Formula & Symmetry & System & expt. & Method & Result \\
\hline
Hf$_{2}$Ti$_{2}$CrC$_{5}$ & R$\bar{3}$m & under biaxial strain of +2% in the (0001) plane & - & DFT-PBEsol & unit-cell edge length a 3.163 Å; c-axis length 37.16 Å; density 8.740 g/cc; average nearest-neighbor distance 2.185 Å; minimum first-shell distance around C 2.112 Å; longest C bond length in the first coordination shell 2.270 Å \\
RhCo & R$\bar{3}$m & -1% [1$\bar{1}$00] uniaxial strain & - & DFT-PBEsol & unit-cell edge length a 2.587 Å; c-axis length 12.50 Å; density 11.05 g/cc; average nearest-neighbor distance 2.566 Å; minimum first-shell distance around Co 2.566 Å; longest Co bond length in the first coordination shell 2.613 Å \\
Al$_{3}$As$_{2}$PO$_{12}$ & C2 & - & - & DFT-PBE & unit-cell edge length a 8.802 Å; b lattice parameter 5.154 Å; c-axis length 11.36 Å; density 2.925 g/cc; average nearest-neighbor distance 1.667 Å; lattice parameter β (conventional cell) 90.35 deg \\
cubic HfV$_{2}$O$_{7}$ & Pa$\bar{3}$ & under biaxial strain of +2.4% in the (111) plane & unstrained HfV2O7 (Pa-3): a = 8.753 Å (diffraction) & DFT-PBEsol & unit-cell edge length a 8.939 Å; density 3.655 g/cc; average nearest-neighbor distance 1.740 Å; minimum first-shell distance around V 1.693 Å; longest V bond length in the first coordination shell 1.763 Å; perpendicular strain ε$_{⊥}$ along the (111) normal -2.485 % \\
TiNbSi$_{2}$ & Pmmm & -3% [010] uniaxial strain & - & DFT (LDA) & unit-cell edge length a 3.582 Å; b lattice parameter 3.627 Å; c-axis length 4.462 Å; density 5.641 g/cc; average nearest-neighbor distance 2.549 Å; minimum first-shell distance around Nb 2.549 Å \\
ordered In$_{0.4}$Ga$_{0.4}$Al$_{0.2}$Sb & Imm2 & - & - & DFT-PBE & unit-cell edge length a 4.523 Å; b lattice parameter 22.56 Å; c-axis length 6.376 Å; density 5.129 g/cc; average nearest-neighbor distance 2.729 Å; minimum first-shell distance around Al 2.703 Å \\
TaSiC$_{2}$ & P3m1 & - & - & DFT-PBEsol & unit-cell edge length a 3.195 Å; c-axis length 5.516 Å; density 7.935 g/cc; average nearest-neighbor distance 1.956 Å; minimum first-shell distance around Ta 2.046 Å; longest Ta bond length in the first coordination shell 2.161 Å \\
GaPbTe & R-3m & -1% biaxial strain in the (0001) plane & - & rev-vdW-DF2 & unit-cell edge length a 3.922 Å; c-axis length 42.95 Å; density 7.044 g/cc; average nearest-neighbor distance 2.731 Å; minimum first-shell distance around Ga 2.661 Å; longest Ga bond length in the first coordination shell 2.870 Å \\
AgInAu2Sn & P3m1 & at 2 GPa & - & DFT-PBE & unit-cell edge length a 4.589 Å; c-axis length 6.015 Å; density 11.13 g/cc; average nearest-neighbor distance 2.785 Å; minimum first-shell distance around Au 2.753 Å; longest Au bond length in the first coordination shell 3.416 Å \\
ordered AlP$_{0.5}$As$_{0.5}$ & R3m & under biaxial strain of +3% in the (0001) plane & - & DFT-PBEsol & unit-cell edge length a 4.060 Å; c-axis length 19.01 Å; density 2.934 g/cc; average nearest-neighbor distance 2.414 Å; minimum first-shell distance around P 2.374 Å; longest P bond length in the first coordination shell 2.446 Å \\
Ta2Nb2AsP3 & Pmm2 & - & - & DFT (r2SCAN) & unit-cell edge length a 3.350 Å; b lattice parameter 3.367 Å; c-axis length 11.52 Å; density 9.146 g/cc; average nearest-neighbor distance 2.542 Å; minimum first-shell distance around Ta 2.533 Å \\
Tb3Fe2Si7 & Cmmm & - & - & DFT-PBE & unit-cell edge length a 4.028 Å; b lattice parameter 24.55 Å; c-axis length 4.099 Å \\
Ge3Si3N8 & Imm2 & +1% biaxial strain in the (001) plane & - & DFT (r2SCAN) & unit-cell edge length a 5.688 Å; b lattice parameter 5.713 Å; c-axis length 7.918 Å; density 5.346 g/cc; average nearest-neighbor distance 1.860 Å; minimum first-shell distance around N 1.797 Å \\
Ru3Cu4Al3 & Pm & - & - & DFT (r2SCAN) & unit-cell edge length a 4.898 Å; b lattice parameter 4.152 Å; c-axis length 6.518 Å; density 8.250 g/cc; average nearest-neighbor distance 2.493 Å; lattice parameter β (conventional cell) 104.2 deg \\
CsAg$_{3}$O$_{2}$ & P$\bar{3}$m1 & under biaxial strain of +1.6% in the (0001) plane & - & DFT-PBE & unit-cell edge length a 5.894 Å; c-axis length 5.621 Å; density 4.797 g/cc; average nearest-neighbor distance 2.365 Å; minimum first-shell distance around Cs 3.762 Å; longest Cs bond length in the first coordination shell 4.072 Å \\
ordered Sc$_{0.25}$In$_{0.25}$Al$_{0.25}$Ga$_{0.25}$N & Imma & under biaxial strain of +1.6% in the (010) plane & - & DFT-PBEsol & unit-cell edge length a 6.235 Å; b lattice parameter 6.175 Å; c-axis length 8.817 Å; density 6.115 g/cc; average nearest-neighbor distance 2.149 Å; minimum first-shell distance around In 2.293 Å \\
TiSiC2 & P3m1 & - & - & DFT-PBEsol & unit-cell edge length a 3.172 Å; c-axis length 15.95 Å; density 3.584 g/cc; average nearest-neighbor distance 1.933 Å \\
TiZr$_{2}$NbSi$_{4}$ & Pmmm & under biaxial strain of +1.2% in the (001) plane & - & DFT-PBEsol & unit-cell edge length a 3.764 Å; b lattice parameter 4.624 Å; c-axis length 7.504 Å; density 5.538 g/cc; average nearest-neighbor distance 2.625 Å; minimum first-shell distance around Si 2.576 Å \\
Dy$_{2}$Ti$_{3}$Ni$_{7}$ & P$\bar{3}$m1 & - & - & DFT-PBE & unit-cell edge length a 5.035 Å; c-axis length 7.992 Å \\
Ta3N5 & Cmcm & -3.6% biaxial strain in the (001) plane & Ta3N5 (Cmcm): a = 3.893, b = 10.264, c = 10.264 Å (diffraction, on the paper's own axes); unstrained Ta3N5 (Cmcm): density = 9.85 g/cm³ & DFT-PBE & unit-cell edge length a 3.766 Å; b lattice parameter 9.941 Å; c-axis length 10.68 Å; density 10.19 g/cc; average nearest-neighbor distance 1.964 Å; minimum first-shell distance around N 1.925 Å \\
ordered Ta$_{0.5}$Nb$_{0.5}$Al$_{5}$ & P312 & under biaxial strain of +2.25% in the (0001) plane & - & DFT-PBE & unit-cell edge length a 5.123 Å; c-axis length 8.871 Å; density 4.477 g/cc; average nearest-neighbor distance 2.791 Å; minimum first-shell distance around Al 2.782 Å; longest Al bond length in the first coordination shell 3.051 Å \\
ordered SnS$_{1.25}$Se$_{0.75}$ & P3m1 & under biaxial strain of -4.5% in the (0001) plane & - & PBE+D3(BJ) & unit-cell edge length a 3.558 Å; c-axis length 24.36 Å; density 5.423 g/cc; average nearest-neighbor distance 2.588 Å; minimum first-shell distance around Sn 2.551 Å; longest Sn bond length in the first coordination shell 2.658 Å \\
Pb$_{4}$Sn$_{3}$Te$_{7}$ & C2/m & +3% [100] uniaxial strain & - & DFT-PBE & unit-cell edge length a 20.63 Å; b lattice parameter 4.587 Å; c-axis length 11.18 Å; density 7.021 g/cc; average nearest-neighbor distance 3.243 Å; minimum first-shell distance around Te 3.217 Å \\
BaFe$_{2}$P$_{2}$I$_{2}$ & Immm & ISPIN = 1 & - & DFT-PBEsol & unit-cell edge length a 5.265 Å; b lattice parameter 6.798 Å; c-axis length 10.04 Å; density 5.222 g/cc; average nearest-neighbor distance 2.356 Å \\